Calculated properties

compound; space group; case; functional; energy above the Pourbaix hull at pH = 7 and E = 0 V [eV per atom]; proportion of atoms other than O and H forming aqueous or gaseous species at 0 V and pH 7 [%]; PBR based on oxygen-containing solid products (pH 7, 0 V)
Mg4Rh7As6; Im-3m; pH: 7; a Pourbaix diagram (r2SCAN, with tabulated energies of ions and oxides); 0.71; 24; 0.0
BaB4N5H; Pnma; pH: 7; a Pourbaix diagram (r2SCAN, with tabulated energies of ions and oxides); 0.93; 100; 0.0
hafnium diarsenide; Pnma; pH: 7; a Pourbaix diagram (r2SCAN, with tabulated energies of ions and oxides); 1.41; 0.00; 0.6
NaNi34Zn23GaGe5; Cmmm; pH: 7; a Pourbaix diagram (r2SCAN, with tabulated energies of ions and oxides); 0.31; 37; 0.0
Li2Mg2Te3 (lithium magnesium telluride); Cmcm; pH: 7; a Pourbaix diagram (r2SCAN, with tabulated energies of ions and oxides); 1.01; 57; 0.0
MgCd3Te4 (magnesium cadmium telluride); I-42m; pH: 7; a Pourbaix diagram (r2SCAN, with tabulated energies of ions and oxides); 0.20; 12; 0.0
Y12ScMg45; R3m; pH: 7; a Pourbaix diagram (r2SCAN, with tabulated energies of ions and oxides); 4.61; 98; 0.0
2H-NaTaS2; -; pH: 7; a Pourbaix diagram (r2SCAN, with tabulated energies of ions and oxides); 0.54; 75; 0.6
transjordanite (dinickel phosphide); -; pH: 7; a Pourbaix diagram (r2SCAN, with tabulated energies of ions and oxides); 0.38; 33; 0.0